Q: What does PET-OMat-S (machine-learned potential) give for MoTi3 [Amm2, No. 38]?
A: The volume is 16.7 Å³ per atom.

Task: estimate the BLYP result for body-centered cubic V (-1.5% uniaxial strain along [111]).
Answer: mean Fermi velocity 3.738 10⁵ m/s, Drude plasma energy (mean over directions) 7.948 eV, Drude plasma energy (in the basal plane) 7.927 eV, Drude plasma energy (along c) 7.991 eV, resistivity times mean free path, ρλ (mean over directions) 3.508 10⁻¹⁶ Ω m² and resistivity times mean free path, ρλ (in the basal plane) 3.500 10⁻¹⁶ Ω m²
In the lab, unstrained V (Im-3m) shows a plasma energy of 5.2 eV, a plasma energy of 5.29 eV (from infrared Drude fit, optical) and a plasma energy of 4.9 eV (295 K, Drude fit).